1. BaSr3SeTe3 (#38): TPSSh calculated electronic band gap 2.34 eV
2. MgCdS2 (#156): PBEsol+D3(BJ) calculated minimum vertical band gap 1.808 eV
3. Ni5CoPd3Pt (#25): MACE-MPA-0 (machine-learned potential) formation energy per atom 0.01 eV/atom
4. Fe3N2 (#139), ferromagnetically ordered: rSCAN magnetic moment per atom 1.78 μ_B/atom
5. Mg4SnSiO8 (#156), under uniaxial strain of +1% in the [1-100] direction: HSE calculated electronic band gap 4.78 eV
6. NiS2 (#166): rVV10 volume 18.1 Å³ per atom [experiment: NiS2 (Pa-3): volume 15.24 Å³/atom (135 K, diffraction)]
7. FePd3 (#139): r²SCAN magnetic moment per atom 1.04 μ_B/atom [experiment: FePd3 (Cu3Au type, Pm-3m): saturation moment per atom 1.09 μB (0 K, ordered state)]
8. LaAlTiO5 (#15), -1.5% (001) biaxial strain: GGA-PBEsol volume 12.1 Å³ per atom